Simulation summary

At the revPBE level, eta-Cu2In (P63/mmc) shows an average volume per atom of 16.2 Å3/atom.
Experimentally, GaP0.25As0.75 (alloy, F-43m) has an electron mass of 0.15 m_e (5.7e+18 carriers per cm³, 300 K, n-type, reflectivity and Faraday rotation). According to PBE+D3+SOC, Ga4As3P (Cm) has an average electron effective mass of 0.09 m_e.
Measurements on ZnTe (F-43m) find a band gap of 2.26 eV. According to HSEsol, zinc telluride (#63) has a computed band-gap energy of 0.00 eV.
According to DFT (PBEsol), beta-NaS (P63/mmc) (+3% biaxial strain in the (11-20) plane, other dimensions held) (remark: doubtful) has an εs of 8.6.
At the mBJ level, NbO₈TaY₂ (#5) (-1.5% strain applied along the [010] axis) shows a computed band-gap energy of 4.47 eV.
At the r2SCAN+D3(BJ)-ATM level, GaGeO₇ScSi (#1) shows a directional harmonic mean hole mass ⟨1/mh*⟩⁻¹ of 2.990 m_e.
At the PET-MAD-S 1.6 (machine-learned potential) level, C₄Nb₂TaTi (#10) (+1.2% strain applied along the [010] axis) shows a ΔE vs. the undeformed cell of 1.586 meV/atom and a stress along the uniaxial loading direction (positive for tension) of 4.082 GPa.
At the DFT-LDA level, WVSSe3 (P3m1) (remark: doubtful: it includes the strain energy of another functional's geometry) shows a formation energy of -0.76 eV atom⁻¹.
At the DFT (PBE) level, AuCuSn8 (C222) (-0.8% uniaxial strain along [010]) shows a lattice parameter along the a axis of 6.568 Å, a b-axis lattice constant of 11.73 Å, a c of 6.604 Å, a density of 7.897 g/cm^3, an avg. NN distance rNN of 2.821 Å and a minimum first-shell coordination distance d_min of Sn of 2.808 Å.
At the DFT (PBEsol) level, a 2D sheet of BiFSe₂Sr shows a directional harmonic mean hole mass ⟨1/mh*⟩⁻¹ of 0.110 m_e.
According to rev-vdW-DF2, B₃N₄Sc (#44) (external pressure of 3 GPa) has an average volume per atom of 9.7 Å3/atom.
At the mBJ level, AlGa₂InO₆ (#146) shows a computed band-gap energy of 4.28 eV.
According to DFT (PBEsol), ordered Al₁.₅Ga₀.₅O₃ (#155) (39% unlike-species pairs, R32 ordering) (remark: doubtful: it includes the strain energy of another functional's geometry) has a formation energy of -2.77 eV atom⁻¹.
At the TPSS level, LiNRu (#186) ((0001) in-plane biaxial strain of +2.4%) shows a ΔE vs. the undeformed cell of 18.29 meV/atom and an average of the two in-plane principal stresses (tension taken as positive) of 9.363 GPa.
At the DFT (PBE) level, InNTiZr (#187) ((0001) in-plane biaxial strain of -1.5%) shows a computed band-gap energy of 0.00 eV.
At the DFT (PBEsol) level, Co₃InPbS₂ (#166) (under biaxial strain of -4.5% in the (0001) plane, other dimensions fixed) shows a ΔE vs. the undeformed cell of 67.69 meV/atom and an average of the two in-plane principal stresses (tension taken as positive) of -17.44 GPa.
According to DFT (r2SCAN), ordered CsCl₀.₅Br₀.₅ (#123) ((001) in-plane biaxial strain of -3%) (remark: doubtful) has a directional harmonic mean hole mass ⟨1/mh*⟩⁻¹ of 1.233 m_e.
Experimentally, K2TeCl6 (Fm-3m) has a volume of 28.96 Å³/atom (diffraction). According to DFT-LDA, cubic K2TeCl6 (Fm-3m) has an average volume per atom of 26.2 Å3/atom.
According to optB86b-vdW, MoH (P42/mmc) has a density of states within about 0.2 eV of the Fermi energy of 0.570 states/eV per atom and a mean magnitude of the group velocity on the Fermi surface of 4.863 10⁵ m/s.
When PbS (Fm-3m) is measured, the highest zone-centre phonon is 65 cm⁻¹ (at 300 K). According to DFT (r2SCAN), galena (lead monosulfide) (#225) (remark: without LO-TO splitting) has a maximum zone-center phonon frequency (no LO-TO splitting) of 47 cm-1.
According to MACE-MPA-0+D3(BJ) (machine-learned potential), S₄SnV (#156) has a formation energy of -0.65 eV atom⁻¹.
At the DFT-LDA level, ClCuINa (#160) (external pressure of 2 GPa) shows a computed band-gap energy of 1.75 eV.
At the DFT (PBE) level, Co₃HfP₂ (#191) shows a total magnetic moment per atom of 0.15 Bohr magnetons per atom.
According to DFT-LDA, Se₅TaV (#6) ((001) in-plane biaxial strain of -1%) (remark: doubtful: the gap is so narrow that the bands may be inverted) has an average electron effective mass of 1.44 m_e.